Mg3CdZn2O6 (space group P3m1), at 7.5 GPa
functional: PET-OMat-S+D3(BJ) (machine-learned potential)
volume: 10 Å3/atom

gallium aluminum antimonide GaAl₅Sb₆ (space group Cm)
functional: DFT (PBEsol)
volume: 29 Å3/atom

Pb₃C₂Ge (space group Cm)
functional: rSCAN
volume: 23 Å3/atom

Zr2HfCN2 (space group I4/mmm)
functional: DFT (PBE)
volume: 12 Å3/atom

orthorhombic RuB₂, +0.8% biaxial strain in the (001) plane
functional: DFT (PBEsol)
volume: 9 Å3/atom
measured: unstrained RuB2 (Pmmn): volume = 8.97 Å³/atom (diffraction)

WTeO₆ (space group P4/mmm), at 10 GPa
functional: DFT (PBEsol)
volume: 13 Å3/atom

ordered MoSe₀.₅Te₁.₅ (space group P3m1), +1.5% biaxial strain in the (0001) plane
functional: CHGNet 0.3.0+D3(BJ) (machine-learned potential)
volume: 24 Å3/atom

bismuth aluminum oxide BiAlO₃ (space group R-3c)
functional: SevenNet-l3i5 (machine-learned potential)
volume: 11 Å3/atom